1. intermetallic AgCuAl (F-43m): PET-OMAD-S (machine-learned potential) bulk modulus 94 GPa
2. In3GaP4 (P-43m): DFT (LDA) volume 23.4 Å³/atom
3. ordered Cd0.5Hg0.5S0.5Se0.5 (P3m1): DFT-PBEsol shear modulus (Hill average) 14.97 GPa, Young's modulus (Hill average) 41.20 GPa, elastic constant C11 76.43 GPa, elastic constant C12 48.04 GPa, elastic constant C13 40.64 GPa, elastic constant C33 87.37 GPa
4. β-SrBr2 (Fm-3m): SCAN calculated smallest direct gap 4.928 eV
5. AlI (P63/mmc): DFT (LDA) density of states within about 0.2 eV of the Fermi level 0.179 states/eV per atom, mean Fermi velocity 5.988 10⁵ m/s
6. AuIn2 (Fm-3m), -1% uniaxial strain along [110]: PET-MAD-S 1.6 (machine-learned potential) energy relative to the unstrained cell 0.364 meV/atom, uniaxial stress, positive in tension -0.460 GPa
7. ordered Ge0.5Si0.5C (P-4m2): HSE06@PBE calculated smallest direct gap 2.652 eV
8. intermetallic Ta2CuAl (P4/mmm): PET-OMat-S (machine-learned potential) bulk modulus 164 GPa
9. sodium platinum hydride Na2PtH4 (I4/mmm), +1% equibiaxial strain in (001): PET-OMAD-S (machine-learned potential) volume 13.0 Å³/atom; vs experimental value: unstrained Na2PtH4 (I4/mmm): volume = 13.49 Å³/atom (diffraction)
10. MgZnTe2 (R3m): DFT-PBEsol volume 30.6 Å³/atom
11. B2 RuGa (Pm-3m), +2% biaxial strain in the (110) plane, other dimensions held: PET-MAD-S 1.6 (machine-learned potential) lowest optical phonon at the zone centre (negative if imaginary) 179.1 cm⁻¹
12. ZnHgSe2 (P3m1): PBE+D3(BJ) (remark: without LO-TO splitting) top optical phonon 209 cm-1
13. SrHgO2 (R-3m), +0.75% biaxial strain in the (0001) plane: DFT (r2SCAN) volume 20.6 Å³/atom; vs experimental value: unstrained SrHgO2 (P3221): volume = 20.14 Å³/atom (diffraction)
14. Lu (P63/mmc), +1% uniaxial strain along [0001]: DFT-PBEsol phonon-limited resistivity at 300 K 40.9 μΩ cm; vs experimental value: unstrained Lu (P63/mmc): resistivity = 58.1 μΩ cm (300 K, electrical conductivity)
15. alpha-GeTe (R3m), -2% equibiaxial strain in (0001): DFT-PBEsol bulk modulus 47 GPa; vs experimental value: unstrained GeTe (R3m): bulk modulus = 35 GPa (synchrotron powder XRD in a diamond anvil cell)
16. hafnium palladium silicide HfPdSi (F-43m): PET-OMAD-S (machine-learned potential) (remark: without LO-TO splitting) top optical phonon 274 cm-1
17. perovskite KZnF3: PW91 calculated band gap 3.73 eV
18. β-cristobalite SiO2 (I-42d), +2% uniaxial strain along [001]: WC hole mass (harmonic mean over directions) 3.202 m_e
19. beta-NaN3: DFT (LDA) lowest optical phonon at the zone centre (negative if imaginary) 140.7 cm⁻¹
20. rock-salt SrO (Fm-3m), -1% equibiaxial strain in (111): PBEsol+D3(BJ) energy relative to the unstrained cell 2.037 meV/atom, mean in-plane stress, positive in tension -1.939 GPa
21. anti-CdI2-type Ta2C: DFT (LDA) density of states within about 0.2 eV of the Fermi level 0.238 states/eV per atom, mean Fermi velocity 4.263 10⁵ m/s
22. ordered In0.5Sc0.5N (P-4m2): DFT-PBEsol elastic constant C13 122.4 GPa, elastic constant C33 166.3 GPa, elastic constant C44 60.92 GPa, Poisson's ratio (Hill average) 0.358, longitudinal speed of sound in a polycrystal 6.170 km/s, transverse speed of sound in a polycrystal 2.901 km/s
23. Ti4CN3 (Pm-3m): DFT-PBE density of states within about 0.2 eV of the Fermi level 0.352 states/eV per atom
24. half-Heusler ScNiSb, external pressure of 2.5 GPa: DFT-PBEsol lowest optical phonon at the zone centre (negative if imaginary) 212.4 cm⁻¹, mean lattice thermal conductivity at 300 K 17.64 W/(m K), mean lattice thermal conductivity at 300 K with a single isotope of each element 18.25 W/(m K); vs experimental value: ScNiSb (F-43m) at ambient pressure: thermal conductivity = 8.1 W/(m K) (295 K, measured total)
25. B2 PdCu (Pm-3m): DFT-PBEsol (remark: doubtful) density of states within about 0.2 eV of the Fermi level 0.686 states/eV per atom
26. hcp Mg, +1.5% equibiaxial strain in (0001): DFT (r2SCAN) density of states within about 0.2 eV of the Fermi level 0.393 states/eV per atom, mean Fermi velocity 9.297 10⁵ m/s, Drude plasma energy (mean over directions) 7.361 eV, Drude plasma energy (in the basal plane) 7.285 eV, Drude plasma energy (along c) 7.511 eV, resistivity times mean free path, ρλ (mean over directions) 10.62 10⁻¹⁶ Ω m²
27. rock-salt ZrC (Fm-3m), -1.5% biaxial strain in the (001) plane: DFT-PBEsol volume 12.4 Å³/atom; vs experimental value: unstrained ZrC (Fm-3m): volume = 12.98 Å³/atom (298 K, diffraction)
28. sodium indium oxide NaInO2 (R-3m), +1% [0001] uniaxial strain, lateral dimensions fixed: DFT-PBEsol energy relative to the unstrained cell 0.431 meV/atom, uniaxial stress, positive in tension 1.437 GPa
29. beta-brass (CuZn) (Pm-3m): DFT (LDA) density of states within about 0.2 eV of the Fermi level 0.237 states/eV per atom, mean Fermi velocity 13.12 10⁵ m/s, shear modulus (Hill average) 38.76 GPa, Young's modulus (Hill average) 107.2 GPa, elastic constant C11 159.2 GPa, elastic constant C12 148.2 GPa; vs experimental value: shear modulus = 36.9 GPa (298 K, Hill average of single-crystal elastic constants, ultrasonic), C11 = 129.1 GPa (single crystal), C12 = 109.7 GPa (experiment); CuZn (bcc): Young's modulus = 98.067 GPa (polycrystal)
30. tin lead telluride SnPbTe2 (P4/mmm): PET-OMAD-S (machine-learned potential) volume 32.3 Å³/atom
31. wurtzite AlSb (P63mc): DFT (LDA) mean electron mass 0.15 m_e; vs experimental value: AlSb (zincblende, F-43m): electron mass = 0.39 m_e (X minimum)
32. ordered Mg0.5Zn0.5O (P-4m2), +0.8% equibiaxial strain in (100): DFT-PBEsol volume 11.9 Å³/atom